r2SCAN run on Na2GeReO6 (P21/c) finished: largest atom-resolved magnetic moment = 0.44 Bohr magnetons, magnetization = 0.11 T, absolute value of the spin polarization at E_F = 100 %, energy change from FM to the most stable non-FM ordering = 10 meV per magnetic atom
r2SCAN run on strontium manganese nickel arsenide SrMn2NiAs2 (P2/c) finished: largest atom-resolved magnetic moment = 3.72 Bohr magnetons, magnetization = 0.00 T, absolute value of the spin polarization at E_F = 0.0 %, energy change from FM to the most stable non-FM ordering = -126 meV per magnetic atom
r2SCAN+U run on lithium manganese indium oxide Li3Mn2In3O8 (C222) finished: largest atom-resolved magnetic moment = 4.25 Bohr magnetons, magnetization = 0.00 T, energy change from FM to the most stable non-FM ordering = -29 meV per magnetic atom
PBE run on intermetallic Zr2FeAl3 (Pmna) finished: largest atom-resolved magnetic moment = 1.64 Bohr magnetons, magnetization = 0.00 T, absolute value of the spin polarization at E_F = 0.0 %, energy change from FM to the most stable non-FM ordering = -38 meV per magnetic atom
r2SCAN+rVV10 run on sodium gadolinium iodide Na3GdI6 (C2) (remark: the magnetic order is undecided) finished: largest atom-resolved magnetic moment = 7.01 Bohr magnetons, magnetization = 0.22 T, energy change from FM to the most stable non-FM ordering = 0.0 meV per magnetic atom
r2SCAN run on intermetallic SrRh (Pnma) finished: largest atom-resolved magnetic moment = 0.26 Bohr magnetons, absolute value of the spin polarization at E_F = 20 %
r2SCAN+U run on cadmium iron oxide Cd2FeO4 (P2_1/c) finished: largest atom-resolved magnetic moment = 3.36 Bohr magnetons, magnetization = 0.00 T, energy change from FM to the most stable non-FM ordering = -35 meV per magnetic atom
r2SCAN+U run on titanium vanadium fluoride TiVF6 (P312) finished: largest atom-resolved magnetic moment = 2.13 Bohr magnetons, magnetization = 0.35 T, energy change from FM to the most stable non-FM ordering = 15 meV per magnetic atom
HSE06 run on lanthanum nickel rhodium oxide La2NiRhO6 (P2_1/c) finished: largest atom-resolved magnetic moment = 1.68 Bohr magnetons, magnetization = 0.00 T, energy change from FM to the most stable non-FM ordering = -2 meV per magnetic atom
r2SCAN run on cobalt boride Co2B (I4/mcm) finished: largest atom-resolved magnetic moment = 1.43 Bohr magnetons, absolute value of the spin polarization at E_F = 47 %, energy change from FM to the most stable non-FM ordering = 122.3 meV per magnetic atom; vs experiment: ordered moment 0.81 μB (single crystal, for Co, magnetometry)
r2SCAN+U run on LiCrSiO4 (Cmcm) finished: largest atom-resolved magnetic moment = 2.42 Bohr magnetons, magnetization = 0.00 T, energy change from FM to the most stable non-FM ordering = -13 meV per magnetic atom
HSE06 run on alpha-Gd2S3 finished: largest atom-resolved magnetic moment = 7.00 Bohr magnetons, energy change from FM to the most stable non-FM ordering = -1 meV per magnetic atom
r2SCAN+U run on magnesium manganese oxide MgMnO2 (C2/c) finished: largest atom-resolved magnetic moment = 4.20 Bohr magnetons, magnetization = 0.00 T, energy change from FM to the most stable non-FM ordering = -61 meV per magnetic atom
r2SCAN run on platinum iridium oxide Pt5IrO8 (P-4m2) (remark: the magnetic order is undecided) finished: largest atom-resolved magnetic moment = 0.41 Bohr magnetons, magnetization = 0.07 T, absolute value of the spin polarization at E_F = 2 %, energy change from FM to the most stable non-FM ordering = 3.1 meV per magnetic atom
PBEsol run on CrRu2O6 (P42/mnm) finished: largest atom-resolved magnetic moment = 1.44 Bohr magnetons, magnetization = 0.00 T, absolute value of the spin polarization at E_F = 0.0 %, energy change from FM to the most stable non-FM ordering = -17 meV per magnetic atom
r2SCAN run on potassium sodium palladium fluoride K2NaPdF6 (I4/mmm) (remark: the magnetic order is undecided) finished: largest atom-resolved magnetic moment = 0.60 Bohr magnetons, magnetization = 0.00 T, energy change from FM to the most stable non-FM ordering = -1 meV per magnetic atom